r²SCAN run on GaUSi (Imma, #74) finished: total magnetic moment per atom = 0.00 μB per atom
r²SCAN run on CaTa6Ru3 (P4/mmm), no spin finished: formation energy from the elements = -0.24 eV/atom
GGA-PBE run on NaCl-type ScO, (311)-oriented surface finished: workfunction = 2.95 eV
r²SCAN+rVV10 run on Pt3LaS4 (Pm-3n, #223) finished: formation energy from the elements = -1.08 eV/atom
RPBE run on RhZrP (Pnma, #62), (210)-oriented surface finished: energy of carbon adsorption with the revised Perdew–Burke–Ernzerhof (RPBE) functional = 2.68 eV, E_ads of CH3 (RPBE) = 0.79 eV, RPBE adsorption energy difference ΔE_C − ΔE_CH3 = 1.89 eV
r²SCAN run on Cu4LuBa (P6/mmm, #191), (0001)-oriented surface finished: surface energy γ = 0.82 J/m2
r²SCAN+rVV10 run on SnLi2S3 (Cc, #9) finished: V/N = 21.8 Å³/atom [measured: SnLi2S3 (C2/c): volume 18.06 Å³/atom (296 K, diffraction)]
r²SCAN run on Pt2IrCa3Sr3 (P-62m, #189) finished: total magnetic moment per atom = 0.00 μB per atom